Calculated properties

Task: estimate the r2SCAN+SOC result for the point defect Ca_Au in Au in Im-3m (1 in 32).
Answer: density of states N(E) averaged over approximately E_F ± 0.4 eV 0.281 states/eV per atom

Q: What does TASK give for the (110) face of NaTaN2 in I-42d (3.8 Å film)?
A: The conduction band minimum below the vacuum level is 1.3 eV.

Task: estimate the SevenNet-l3i5 (machine-learned potential) result for Ag2ZnF5 in Cmcm.
Answer: G_H 7.25 GPa, Hill Young's modulus E_H 20.50 GPa, Poisson's ratio (Voigt–Reuss–Hill average) 0.415, longitudinal wave velocity of the polycrystalline aggregate 3.231 km s⁻¹, transverse acoustic velocity v_T in polycrystalline form 1.233 km s⁻¹ and θ_D^el 163.9 K

Q: What does MACE-MPA-0 (machine-learned potential) give for C substituting for N (site 2 of 2) in CdSiN2 in Pna21 (1 in 16)?
A: The ΔE_sub is 2.4 eV.

Q: What does vdW-DF3-opt2 give for the (100) surface of SrTiN2 in P4/nmm (13.5 Å film)?
A: The conduction band minimum below the vacuum level is 2.5 eV.

Q: What does SCAN+rVV10 give for RbAg2Cl3 in Immm?
A: The orientationally averaged effective hole mass (harmonic average) is 1.117 mₑ.

Q: What does PBEsol give for Sc2Ir5B2Si in P4/mbm?
A: The density of states N(E) averaged over approximately E_F ± 0.4 eV is 0.252 states/eV per atom.

Q: What does PET-MAD-S 1.6 (machine-learned potential) give for Ba2ZnBi2 in Ibam?
A: The cell volume per atom is 38 Å³/atom.
When it is measured, the volume is 36.96 Å³/atom (200 K, diffraction).

Q: What does BEEF-vdW give for YGa4ScN6 in C2/m (remark: doubtful: it includes the strain energy of another functional's geometry)?
A: The enthalpy of mixing ΔH_mix from the C2/m end members Y5ScN6 and Ga5ScN6 is 53.18 meV/atom.

Q: What does r²SCAN give for the (110) surface of Sc6S5 in C2/m (15.5 Å film)?
A: The specific surface energy is 1.2 J/m^2.

Task: estimate the PBEsol result for Mn4CuS8 in F-43m (remark: not the ground state).
Answer: cell volume per atom 15 Å³/atom

Q: What does PET-MAD-S 1.6+D3(BJ) (machine-learned potential) give for Cu3AgZn2Si2S8 in C2?
A: The cell volume per atom is 18 Å³/atom.